compound & symmetry & case & functional & remark & result & experiment \\
\hline
pyrite-type germania & - & - & PBE0@PBE & - & theoretical min. direct gap 3.443 eV & GeO2 (rutile, P42/mnm): band gap 4.68 eV (10 K, optical absorption) \\
Li$_{6}$SiWTe$_{8}$ & P$\bar{4}$2m & - & HSE & doubtful: the gap is so narrow that the bands may be crossed or inverted & theoretical band-gap energy 0.13 eV & - \\
Mn5PtNi4 & P4/mmm & - & SevenNet-0 (machine-learned potential) & - & single-crystal elastic constant C44 56.75 GPa; VRH Poisson's ratio 0.417; aggregate compressional wave velocity V$_{P}$ 4.685 km s⁻¹; S-wave velocity of the polycrystalline material 1.766 km s⁻¹; Debye characteristic temperature from elastic data 253.5 K & - \\
InGa2N3 & Cm & -3% uniaxial strain along [010] & PET-MAD-S 1.6 (machine-learned potential) & - & energy difference ΔE with respect to the unstrained lattice 8.539 meV per atom; σ (uniaxial, tension positive) -7.378 GPa & - \\
Hg$_{4}$Pb$_{4}$S$_{7}$Se & Cm & lattice fixed to that of Pb$_{4}$Cd$_{4}$S$_{7}$Se & HSE06@PBE & - & theoretical band-gap energy 1.61 eV & - \\
AlB$_{2}$ (aluminum diboride) & P6/mmm & (10$\bar{1}$0) biaxial strain, ε = +0.75% & rSCAN & - & DOS within ~0.2 eV of E$_{F}$ 0.118 states/eV per atom; energy difference ΔE with respect to the unstrained lattice 1.342 meV per atom; average in-plane stress (tensile positive) 3.591 GPa & - \\
Al2GeO5 & Pnma & on the lattice of Al2SiO5 & HSE & - & theoretical band-gap energy 6.14 eV & - \\
CoWSi & Amm2 & - & GGA-PBEsol & - & theoretical band-gap energy 0.00 eV & - \\
ZnCd$_{2}$MgS$_{4}$ & P3m1 & - & GGA-PBEsol & - & bulk elastic modulus 63 GPa & - \\
MoTiC & R3m & - & GGA-PBEsol & - & mean atomic volume 12.5 Å³ per atom & - \\
Al$_{2}$Ga$_{3}$InN$_{6}$ & P$\bar{4}$m2 & (001) biaxial strain, ε = -1.5% & MACE-MPA-0 (machine-learned potential) & - & energy difference ΔE with respect to the unstrained lattice 3.604 meV per atom; average in-plane stress (tensile positive) -3.265 GPa & - \\
TiSiO$_{4}$ (titanium orthosilicate) & Cmmm & lattice fixed to that of GeSiO$_{4}$ & GGA-PBE & - & mean nearest-neighbour distance 1.804 angstrom; avg. NN distance at the Ti site (6 neighbors) 1.925 angstrom & - \\